Calculations on the (010) surface of VGaO3 [Cmcm] (12.1 Å film) with BEEF-vdW (remark: not the ground state; doubtful: it includes the strain energy of another functional's geometry) yield a surface energy of 0.86 J/m².
With GGA-PBEsol, we obtain for Cu2ZrS3 [C2/m] an electron effective mass of 0.79 electron masses.
With r2SCAN meta-GGA, we obtain for Mo substituting for Pb in rock-salt PbSe [Fm-3m] (1 in 16) (remark: doubtful: the moment doesn't fit the electron count, so bands are partly filled on this k-mesh) a net spin moment of the cell of 3 μB and a largest spin moment on one atom of 2.366 μB.
With DFT-LDA, we obtain for CsKMoOF5 [Imm2] (remark: doubtful: it includes the strain energy of another functional's geometry) a formation energy of -2.92 eV per atom.
With GGA-PBEsol, we obtain for K2MgZrSeS3 [Pm] a formation energy of -1.45 eV per atom.
With r2SCAN meta-GGA, we obtain for the (11-20) surface of GeC [P-6m2] (8.0 Å thin film) a surface energy of 1.96 J/m².
Calculations on a substitutional gadolinium atom (Gd(V)) in bcc V (substituted fraction x = 1/32) with GGA-PBEsol yield a substitution energy of 2.10 eV.
Calculations on antimony substituting for manganese (Sb(Mn)) in Y2ZnMnO6 [C2/m] (substituted fraction x = 1/4) with r2SCAN meta-GGA (remark: doubtful: two programs disagree under PBEsol) yield a substitution energy of 2.66 eV.
Calculations on the (001) surface of Zr6Zn5In [Immm] (19.6 Å film) with r2SCAN meta-GGA yield a work function of 3.96 eV.
Calculations on Ba2BiSb3 [C2/m] with GGA-PBEsol yield an elastic Debye temperature of 115.1 K.
Calculations on the (11-20) surface of Li2S [P63/mmc] (7.8 Å film) with r2SCAN meta-GGA (remark: doubtful) yield a theoretical band gap of 3.92 eV.
Calculations on the (100) surface of Cd2Zn3S4Se [Imm2] (7.9 Å film) with DFT-LDA yield an ionization energy of 5.95 eV.
Calculations on a neutral iron monovacancy (V(Fe)) (site 2 of 4) in Fe5CoGe6 [P2/m] (cell size N_atoms = 24) with r2SCAN meta-GGA yield a density of states within about 0.4 eV of the Fermi level of 0.574 states/eV per atom, a spin polarisation near the Fermi level of -12.81 %, a net spin moment of the cell of 21.79 μB and a largest spin moment on one atom of 2.569 μB.
With HSEsol, we obtain for a thin (110)-oriented layer of Cs2TlMnCl6 (approximately 8 Å thick, indexed in the ordered unit cell, with I on the outermost Cl sites) a largest spin moment on one atom of 4.208 μB.
Calculations on iron substituting for tungsten (Fe(W)) in 2H-WSe2 (substituted fraction x = 1/8) with HSE06 hybrid DFT yield a theoretical gap between filled and empty levels of 0.100 eV, a net spin moment of the cell of 2 μB and a largest spin moment on one atom of 3.096 μB.
Calculations on nickel substituting for zinc (Ni(Zn)) (8-fold site) in Ca2Zn3Ga4Sn [C222] (substituted fraction x = 1/9) with r2SCAN meta-GGA yield a density of states within about 0.4 eV of the Fermi level of 0.264 states/eV per atom.
Experimentally, SnSe (Fm-3m) has a volume of 27.27 Å³/atom (diffraction). With DFT-LDA, we obtain for rock-salt SnSe a volume of 26.3 Å³ per atom.
With r2SCAN meta-GGA, we obtain for a thin (110)-oriented layer of BaPdTe (approximately 11 Å thick, indexed in the ordered unit cell, with Sr on the outermost Ba sites) an ionization energy of 3.71 eV.
Calculations on Re substituting for Al in RuAl2 [I4/mmm] (1 in 18) with r2SCAN meta-GGA yield a lattice constant a of 3.056 Å, a lattice constant c of 8.920 Å, a mean distance from the doped site to its 14 nearest neighbours of 2.814 Å and a change in volume per atom of 1.202 %.
Calculations on Sr2Al2O5 [Ima2] with rigid-ion Morse (force field) yield an elastic Debye temperature of 414.6 K.
With HSE06 hybrid DFT, we obtain for a neutral Sc-on-Pd antisite in ScPdAuZn [F-43m] (32-atom cell) a density of states within about 0.4 eV of the Fermi level of 0.443 states/eV per atom.
Calculations on neutral gold on the zirconium site (Au(Zr)) (11-fold site) in Zr6AuBi2 [P31m] (relative to the pure elements, supercell of 27 atoms) with SG4 (remark: doubtful: it includes the strain energy of another functional's geometry) yield a formation energy of 1.41 eV.
Calculations on selenium substituting for oxygen (Se(O)) (site 1 of 4) in HfVSi2O7 [C2] (substituted fraction x = 1/21) with r2SCAN meta-GGA (remark: doubtful) yield a substitution energy of 5.68 eV.
Calculations on the (11-20) surface of MgZn2O3 [P-3m1] (7.5 Å thin film) with OFR2 (remark: doubtful: it includes the strain energy of another functional's geometry) yield a surface energy of 1.89 J/m².